NiYSi [I41md, no. 109]
functional: AM05
density of states N(E) averaged over approximately E_F ± 0.4 eV: 0.726 states/eV per atom

InGa2Sn [P4/nmm], neutral Sn vacancy, 32-atom cell
functional: LDA
remark: doubtful
density of states N(E) averaged over approximately E_F ± 0.4 eV: 0.508 states/eV per atom

Mo3WSSe7 [P3m1, no. 156], vanadium-for-Mo substitution (site 1 of 3), sublattice concentration 1/12
functional: r2SCAN+rVV10
remark: doubtful: the moment doesn't fit the electron count, so bands are partly filled on this k-mesh
computed widest band gap in the vicinity of the Fermi level: 0.335 eV
computed electronic gap between occupied and empty levels: 0.000 eV

FrVTe2 [C2/c], (001) surface, 5.6 Å film
functional: r2SCAN
mean NN distance: 2.904 Å
vertical distance between the film's topmost and bottommost nuclei: 4.436 Å
shortest interatomic distance: 2.482 Å

Ti3Si [Pm-3n], neutral O interstitial, 32-atom cell
functional: HSE06
density of states N(E) averaged over approximately E_F ± 0.4 eV: 0.943 states/eV per atom

B-Ta2O5 [C2/c], Na substituting for Ta, 1 in 8
functional: PBEsol
M_tot per cell: 4 μB
largest single-site spin moment (m_max): 1.056 μB

MnZnSiO5 [P-1, no. 2]
functional: PBEsol
remark: not the ground state
largest single-site spin moment (m_max): 2.525 μB

PtHfSe2Te2, neutral vacancy on the Hf sublattice (VHf) in a sheet, 36-atom supercell, elemental reference states
functional: r2SCAN
defect formation enthalpy ΔH_f: 5.51 eV

Ga2SrS2Se2 [Cccm, no. 66], neutral S-on-Se antisite (SSe), 42-atom supercell, elemental reference states
functional: r2SCAN+rVV10
defect formation enthalpy ΔH_f: -0.36 eV

CsRbPtC2 [P3m1]
functional: PBEsol
remark: doubtful
orientationally averaged effective hole mass (harmonic average): 0.346 m0

Al2Co3Si(110) surface [P4/mmm, no. 123], 7.9 Å slab
functional: HSE06
remark: doubtful: the result may owe much to the strain of another method's geometry
work function Φ: 4.41 eV

SrH2S2 [P-3m1, no. 164], two-dimensional (2D) nanosheet, 2 layers thick
functional: HSE06+D3
vertical height h between the lowest and highest atoms: 11.38 Å
average spacing between neighboring layers: 5.984 Å

ZrY2P3(100) surface [I4/mmm, no. 139], 7.7 Å slab
functional: HSEsol+SOC
density of states N(E) averaged over approximately E_F ± 0.2 eV: 0.251 states/eV per atom

Ni5RuTa2 [Cmmm, no. 65]
functional: rev-vdW-DF2
density of states N(E) averaged over approximately E_F ± 0.4 eV: 0.578 states/eV per atom

PtSi2 [Pnnm], (110) surface, 12.3 Å film
functional: r2SCAN
work function Φ: 4.64 eV

CoSc2Mg2(001) surface [I4/mmm, no. 139], 10.0 Å slab
functional: PBEsol
density of states N(E) averaged over approximately E_F ± 0.2 eV: 0.732 states/eV per atom
spin polarization near the Fermi level: 2.64 %
largest single-site spin moment (m_max): 0.523 μB

Gd2C3 [I-43d, no. 220], Ba-for-Gd substitution (BaGd), doped with 12.5% barium
functional: PBEsol
lattice constant a: 8.367 Å
average nearest-neighbor distance at the 9-coordinate dopant site: 2.886 Å
ΔV/V (per-atom volumes): 5.348 %

Ta4TiC5 [R-3m], B substituting for C (site 2 of 3), 1 in 20
functional: PBEsol
density of states N(E) averaged over approximately E_F ± 0.4 eV: 0.305 states/eV per atom

Ni3V [Pmmn, no. 59]
functional: HSE12s
computed energy band gap: 0.00 eV

GaN [P-6m2]
functional: HSE06
computed energy band gap: 2.60 eV
experiment: GaN (wurtzite, P63mc): band gap 3.4 eV (optical)

AlCoGe(100) surface [P4/nmm, no. 129], 5.8 Å slab
functional: SOGGA
remark: doubtful: it includes the strain energy of another functional's geometry
surface energy: 1.77 J m⁻²

Ga3Rh4Cr [R-3m, no. 166]
functional: LDA
density of states N(E) averaged over approximately E_F ± 0.4 eV: 0.588 states/eV per atom
spin polarization near the Fermi level: 59.47 %
largest single-site spin moment (m_max): 2.945 μB

IrTa [Pmma, no. 51], Cu-for-Ta substitution (CuTa) (site 2 of 2), sublattice concentration 1/12
functional: SevenNet-l3i5 (machine-learned potential)
substitution energy E_sub: 0.62 eV

Hg5BeTe6(010) surface [Cm, no. 8], 20.2 Å slab
functional: SCAN
remark: doubtful: it includes the strain energy of another functional's geometry
surface energy: 0.13 J m⁻²

HgZn2S3 [Cmc21, no. 36]
functional: rev-vdW-DF2
orientationally averaged effective hole mass (harmonic average): 0.292 m0

Ni6FeGe [P4/mmm, no. 123], Pt-for-Fe substitution (PtFe), sublattice concentration 1/4
functional: PBEsol
density of states N(E) averaged over approximately E_F ± 0.4 eV: 0.958 states/eV per atom
spin polarization near the Fermi level: -30.57 %
M_tot per cell: 17.38 μB
largest single-site spin moment (m_max): 2.914 μB

GaRu4Nb3 [R-3m, no. 166], Pd-for-Ru substitution (PdRu) (next to 3 Ga, 5 Nb and 6 Ru), doped with 6.25% palladium
functional: HSE06
density of states N(E) averaged over approximately E_F ± 0.4 eV: 0.455 states/eV per atom

BaPbHgO2Br2 [Cm], (010) surface, 10.3 Å film
functional: PBEsol
CBM depth below vacuum: 2.46 eV

Al2Ga2AsSb3 [P-4m2, no. 115]
functional: HSE06
computed widest band gap in the vicinity of the Fermi level: 1.138 eV
computed electronic gap between occupied and empty levels: 1.138 eV

Ga2Ni2YMg(10-10) surface [P-3m1, no. 164], 3.6 Å slab
functional: PBEsol
density of states N(E) averaged over approximately E_F ± 0.2 eV: 0.676 states/eV per atom

TiPt [Pnma]
functional: rMS-RPBEl
computed energy band gap: 0.00 eV

Zn7Rh [Fm-3m, no. 225], Pt-for-Rh substitution (PtRh), sublattice concentration 1/4
functional: r2SCAN
lattice constant a: 7.610 Å
average nearest-neighbor distance at the 12-coordinate dopant site: 2.706 Å
ΔV/V (per-atom volumes): 0.477 %